Simulation summary

Compound	Symmetry	System	Theory	Result	measured
hcp Hf	P63/mmc	-	PBEsol	mean atomic volume 22 Å^3/atom	volume = 22.38 Å³/atom (diffraction)
cubic BAs	F-43m	ε_[111] = +1.2%, uniaxial	GW (G₀W₀@PBE)	calculated bandgap energy 1.7 eV	unstrained BAs (cubic (zinc blende), F-43m): band gap = 1.82 eV (single crystal, 300 K, UV-visible absorption)
2H delafossite InAgO2	-	-	PET-OMAD-S (machine-learned potential)	bulk elastic modulus 120 GPa	-
HgF2	Fm-3m	under 6 GPa pressure	PBE0@PBE	calculated direct gap Eg,dir 3.732 eV	-
AlBPSb	P3m1	-	PBEsol+SOC	formation energy from the elements -0.1 eV/atom	-
hcp Zn	-	-	r²SCAN	phonon-limited basal-plane resistivity at 300 K 5.603 uOhm cm; e-ph resistivity at 300 K (I ∥ c) 6.503 uOhm cm; EPC constant λ 0.434; 300 K electron mean free path 16.99 nm	resistivity = 5.9 μΩ cm (hexagonal, single crystal, in the basal plane, 298 K), resistivity = 5.589 μΩ cm (single crystal, along c, 273 K), electron–phonon coupling constant = 0.38 (by McMillan's formula, from measured Tc with mu* = 0.13)
AlN	-	-1% isotropic strain within the (0001) plane	PBEsol	Voigt–Reuss–Hill shear modulus 120.3 GPa; Young's modulus (Voigt–Reuss–Hill average) 304.0 GPa; elastic constant C11 397.7 GPa; elastic constant C12 151.8 GPa; elastic constant C13 111.2 GPa	unstrained AlN (P63mc): shear modulus = 131 GPa, Young's modulus = 300 GPa (ceramic, 95% purity, zero open porosity); unstrained AlN (wurtzite, P63mc): C11 = 410 GPa (300 K), C12 = 149 GPa (298 K), C13 = 99 GPa (298 K)
rutile SnO2	P42/mnm	-2% isotropic strain within the (001) plane	PBE	calculated direct gap Eg,dir 1.174 eV	unstrained SnO2 (P42/mnm): band gap = 3.6 eV (bulk)